Task: estimate the MACE-MPA-0 (machine-learned potential) result for GaMnV in #107.
Answer: modulus of rigidity (Hill average) 83.35 GPa, Hill-averaged Young's modulus 210.1 GPa, C11 231.3 GPa, C12 107.0 GPa, C13 100.9 GPa and C33 233.2 GPa

Task: estimate the DD-RSH-CAM result for La4N2O3 in C2/m.
Answer: calculated lowest direct bandgap 3.314 eV

Task: estimate the r2SCAN result for AlB2P3 in #156 (uniaxial [0001] strain of +1.5%) (remark: without LO-TO splitting).
Answer: top zone-centre optical mode 742 1/cm

Q: What does HSE06 give for Pt5Mn in #65 (under biaxial strain of -1% in the (010) plane)?
A: The calculated energy gap is 0.00 eV.

Task: estimate the PBEsol result for GaAsTe2 in #166.
Answer: lowest optical phonon frequency at Γ (imaginary shown as negative) -60.24 1/cm, reflectivity at 589 nm 83.03 %, index of refraction n for 589 nm light 2.139, k (589 nm) 6.370, index of refraction n for 193 nm light 1.722 and k (193 nm) 2.020

Q: What does r2SCAN give for AgCsSiC in #40?
A: The average electronic part of the relative permittivity is 4.475 and the n_∞ (orientational average) is 2.115.

Task: estimate the LDA result for Cu8Co in #139 (remark: doubtful: it includes the strain energy of another functional's geometry).
Answer: E_form 0.10 eV per atom

Task: estimate the rVV10 result for 1T-titanium(IV) selenide (uniaxial [11-20] strain of +2.4%).
Answer: mean atomic volume 22.7 Å3/atom
Measurements on unstrained TiSe2 (P-3m1) find a volume of 21.60 Å³/atom (diffraction).

Q: What does HSE06+D3(BJ) give for ordered SnS1.5Te0.5 in #164 (under biaxial strain of +0.5% in the (0001) plane)?
A: The mean atomic volume is 24.2 Å3/atom.

Task: estimate the HSE06 result for Al4NP3 in #38 (under biaxial strain of +1.5% in the (001) plane).
Answer: calculated energy gap 0.31 eV

Q: What does LDA give for Y2SbO2 in #139?
A: The mean atomic volume is 18.5 Å3/atom.

Task: estimate the r2SCAN result for Mn4Ce4Si3Ge in #107.
Answer: E_form -0.35 eV per atom

Task: estimate the r2SCAN result for Zn4Si in #121.
Answer: lowest optical phonon frequency at Γ (imaginary shown as negative) -51.61 1/cm

Task: estimate the r2SCAN result for PtTe in R3m.
Answer: electronic density of states near the Fermi level (within about 0.2 eV) 0.432 states/eV per atom

Task: estimate the MACE-MPA-0 (machine-learned potential) result for BSi2As in I-42d (-1.5% biaxial strain in the (001) plane).
Answer: total energy per atom referenced to zero strain 2.638 meV per atom and average in-plane normal stress (+ tensile, − compressive) -1.785 GPa

Task: estimate the PBEsol result for CsNa2As in R3m.
Answer: electronic density of states near the Fermi level (within about 0.2 eV) 0.256 states/eV per atom, Fermi-surface average of v_F 1.262 10⁵ m/s, modulus of rigidity (Hill average) 6.80 GPa, Hill-averaged Young's modulus 17.41 GPa, C11 37.21 GPa and C12 10.10 GPa

Q: What does rVV10 give for ThK2Br6 in #162 (uniaxial [11-20] strain of -1%)?
A: The lowest optical phonon frequency at Γ (imaginary shown as negative) is -25.44 1/cm.

Task: estimate the BEEF-vdW result for C2H3AuClN in #11 (remark: doubtful: it relaxed to a cell whose proportions differ from the given one's by over 8%).
Answer: lowest optical phonon frequency at Γ (imaginary shown as negative) 18.81 1/cm

Task: estimate the HSE06 result for MoPt2-type Ni2V (under biaxial strain of +0.8% in the (010) plane).
Answer: mean atomic volume 11.1 Å3/atom
As measured, unstrained Ni2V (Immm) has a volume of 11.57 Å³/atom (diffraction).

Q: What does r2SCAN give for Heusler GaMnCo2 in #225 (under biaxial strain of -2% in the (111) plane) (remark: without LO-TO splitting)?
A: The top zone-centre optical mode is 301 1/cm.
In experiments on GaMnCo2 (Fm-3m), the highest zone-centre phonon is 260 cm⁻¹ (film, room-temperature infrared reflectance and transmittance).

Q: What does SOGGA give for BaAgGa in P4/nmm?
A: The electronic density of states near the Fermi level (within about 0.2 eV) is 0.785 states/eV per atom.

Task: estimate the HSEsol result for AgSn2 in P63/mmc (on the lattice of AgIn2).
Answer: calculated energy gap 0.00 eV

Task: estimate the r2SCAN result for Sr6SnSiNF in F-43m (remark: doubtful: the gap is so narrow that the bands may be inverted).
Answer: effective mass of electrons 0.06 m₀

Q: What does r²SCAN-L give for In2Ga3P4As in R3m?
A: The m_h* (harmonic average over directions) is 0.214 m₀.